Computed values

At the DFT-r2SCAN level, a Ti5Ga3(101) slab (I4/mcm) (4.4 Å film) shows a surface energy per unit area of 1.85 J m⁻².
According to DFT-PBEsol, the (110) surface of Po (Pm-3m) (11.7 Å film) has a calculated energy band gap of 0.00 eV. In the lab, bulk Po (Pm-3m) shows a band gap of 0 eV (metallic, no gap).
At the DFT-r2SCAN level, Ba substituting for Sr in SrCa2WN4 (Pmn21) (1 in 4) shows a cell parameter a of 7.814 Å, a lattice parameter b of 6.433 Å, a c-axis lattice parameter of 5.653 Å, an average bond length at the dopant site (5 nearest neighbors) of 2.780 Å and a relative change in volume per atom of 1.403 %.
According to DFT-r2SCAN, NiAu3 (C2/m) has a near-Fermi-level density of states (DOS, window half-width ≈ 0.4 eV) of 0.684 states/eV per atom.
At the DFT-PBEsol level, the (100) surface of SrPd2Sb2 (P4/nmm) (11.6 Å film) shows a surface energy per unit area of 0.79 J m⁻².
At the r2SCAN+D3(BJ)-ATM level, a neutral Se-on-Hg antisite in HgGa2Se3Te (P1) (35-atom cell) shows a calculated largest Eg near the Fermi energy of 1.210 eV and a calculated E_gap (HOMO-LUMO) of 1.210 eV.
According to DFT-HSE06, a neutral Ge-on-Si antisite (next to 3 Ge, 2 Si, 2 V and 3 W) in VWGeSi3 (Amm2) (36-atom cell) has a near-Fermi-level density of states (DOS, window half-width ≈ 0.4 eV) of 0.269 states/eV per atom.
According to r2SCAN+D3(BJ), a 2D sheet of Hf2TiTe6 (R-3) (2 layers) has an average nearest-neighbor distance ⟨dNN⟩ of 2.815 Å, a thickness excluding van der Waals radii of 10.20 Å and an average interlayer distance d of 6.731 Å.
At the DFT-PBEsol level, ZrOTe (P4/nmm) (remark: doubtful: it includes the strain energy of another functional's geometry) shows an E_form of -2.19 eV atom⁻¹.
According to HISS, a (010)-oriented film of CaAgGe2 (about 8 Å thick (on the ordered crystal's own axes)) has a near-Fermi-level density of states (DOS, window half-width ≈ 0.2 eV) of 0.376 states/eV per atom.
According to DD-r2SCANH, a Sb-for-Al substitution in delafossite AgAlO2 (R-3m) (1 in 16) has a calculated largest Eg near the Fermi energy of 2.156 eV and a calculated E_gap (HOMO-LUMO) of 0.000 eV. Experiment gives undoped AgAlO2 (R-3m) an optical gap of 3.6 eV (powder, diffuse reflectance).
According to DFT (LDA), NiPt3Cu12 (Im-3m) (remark: doubtful: it includes the strain energy of another functional's geometry) has an E_form of -0.06 eV atom⁻¹.
At the DFT-PBEsol level, a neutral Mg monovacancy (site 2 of 3) in ordered Mg0.75Cd0.125Zn0.125S (P4/mmm) (32-atom cell) (remark: doubtful: the moment doesn't fit the electron count, so bands are partly filled on this k-mesh) shows a calculated largest Eg near the Fermi energy of 0.202 eV and a calculated E_gap (HOMO-LUMO) of 0.000 eV.
At the DFT-PBEsol level, a neutral Hf monovacancy (16-fold site) in Hf3Cr2Mn7 (C2/m) (36-atom cell) (remark: doubtful) shows a total spin moment per cell of 0.000 μ_B.
According to DFT-PBEsol, a TaMo(100) slab (C2/m) (7.9 Å film) has a surface energy per unit area of 3.23 J m⁻².
At the DFT-r2SCAN level, Ti8O15 (P-1) shows a near-Fermi-level density of states (DOS, window half-width ≈ 0.4 eV) of 0.413 states/eV per atom, a spin polarization ratio near the Fermi energy of 43.18 % and a maximum site-projected spin moment of 0.323 μ_B.